With PBEsol, we obtain for BaPbHf$_{2}$O$_{6}$ in Pmm2, No. 25 a theoretical band gap of 3.5 eV.
With HSEsol, we obtain for YSc$_{2}$N$_{3}$ in Immm, No. 71 (+1% strain along [100], no Poisson relaxation) a theoretical band gap of 0.8 eV.
Experiment gives MgSe (zinc blende, F-43m) a band gap of 4.05 eV (300 K). Calculations on rock-salt MgSe in Fm-3m with HSE06@PBE yield a theoretical band gap of 2.7 eV.
Calculations on Li$_{2}$TaSbO$_{6}$ in R3, No. 146 with LDA yield a theoretical band gap of 3.2 eV.
Calculations on Pb$_{2}$LaNbO$_{6}$ in C2/m, No. 12 with PBE yield a theoretical band gap of 2.0 eV.
When InGaP2 (phase not stated) is measured, the band gap is 1.83 eV (p-type layer in tandem cell). Calculations on InGaP2 in P3m1 (+2.4% biaxial strain in the (0001) plane, other dimensions held) with GW (G0W0 from LDA) yield a theoretical band gap of 1.0 eV.
Calculations on ordered CdS$_{0.4}$Se$_{0.2}$Te$_{0.4}$ in I-4m2, No. 119 (+2.4% [001] uniaxial strain) with HSE06+D3(BJ) yield a theoretical band gap of 1.1 eV.
With LDA, we obtain for AuAlI4 in C2/m (at 3 GPa) a theoretical band gap of 0.8 eV.
In experiments on AlP (F-43m), the band gap is 2.41 eV (zincblende, 300 K, indirect). Calculations on zinc-blende aluminum phosphide in F-43m, No. 216 with PBEsol yield a theoretical band gap of 1.5 eV.
Calculations on Ba2SnTiO6 in P4/mmm with AM05+U yield a theoretical band gap of 2.0 eV.
Calculations on Mg2SnGeO6 in R3 (+4.5% shear strain between [1-100] and [0001]) with HSE06@PBE yield a theoretical band gap of 5.2 eV.
With r2SCAN, we obtain for NaGa$_{4}$ in I4/mmm, No. 139 (biaxially strained by -1.2% in the (001) plane) a theoretical band gap of 0.0 eV.
Calculations on ordered Cd$_{0.75}$Hg$_{0.25}$S in P3m1, No. 156 with PBE0@PBE yield a theoretical band gap of 2.2 eV.
With HSE06@PBE, we obtain for GeBi$_{3}$SbTe$_{7}$ in P3m1, No. 156 (remark: doubtful: the step to a band edge, which was taken from another method's bands, may not hold here) a theoretical band gap of 0.5 eV.
Experimentally, unstrained CdGa2Se4 (defect chalcopyrite, I-4) has a band gap of 2.43 eV (298 K). With r2SCAN, we obtain for defect chalcopyrite cadmium gallium selenide (+1.5% biaxial strain parallel to (110), zero out-of-plane strain) a theoretical band gap of 1.8 eV.
With HSE03, we obtain for Mo4S3Se5 in P3m1 a theoretical band gap of 0.9 eV.
With r2SCAN, we obtain for FeMg$_{3}$S$_{8}$ in R-3, No. 148 (biaxially strained by -4.5% in the (11-20) plane) a theoretical band gap of 0.8 eV.
Measurements on MgTe (F-43m) find a band gap of 3.5 eV (quoted in the Experimental column of Table 1). Calculations on rock-salt magnesium telluride with PBE0@PBE yield a theoretical band gap of 1.7 eV.
With HSEsol, we obtain for ordered CoGe$_{0.25}$Si$_{0.75}$ in R3, No. 146 (at a pressure of 6 GPa) a theoretical band gap of 0.0 eV.
With GW (G0W0 from PBE), we obtain for Li$_{5}$SbO$_{5}$ in C2/m, No. 12 (+3% [001] uniaxial strain) a theoretical band gap of 5.3 eV.
With PBE, we obtain for ordered W$_{0.75}$Mo$_{0.25}$Se$_{1.5}$Te$_{0.5}$ in Pmm2, No. 25 a theoretical band gap of 0.8 eV.
Calculations on Sc$_{3}$CoBC$_{3}$ in Cm, No. 8 with PBE yield a theoretical band gap of 0.0 eV.
When InP (phase not stated) is measured, the band gap is 1.35 eV (direct, unstrained). With HSEsol, we obtain for InP in Pa-3 a theoretical band gap of 0.3 eV.
With LDA (VWN), we obtain for C14 HfFe$_{2}$ in P6$_{3}$/mmc, No. 194 a theoretical band gap of 0.0 eV.